rutile GeO2 (P42/mnm) | HSEsol | calculated largest gap near EF 3.364 eV | calculated E_gap (HOMO-LUMO) 3.364 eV; vs experimental value: band gap = 4.68 eV (rutile, 10 K, optical absorption)
Al5Ga3Te4Se4, sheet | PBEsol | calculated largest gap near EF 1.219 eV | calculated E_gap (HOMO-LUMO) 1.219 eV
trigonal lithium iodate (P3) | PBEsol | calculated largest gap near EF 3.300 eV | calculated E_gap (HOMO-LUMO) 3.300 eV; vs experimental value: LiIO3 (P63): band gap = 4.37 eV (room-temperature experimental gap)
monoclinic Ge3Si3N8 (Pm), neutral O at an interstitial site (O(i)), 28-atom simulation cell | HSEsol | calculated largest gap near EF 4.449 eV | calculated E_gap (HOMO-LUMO) 4.449 eV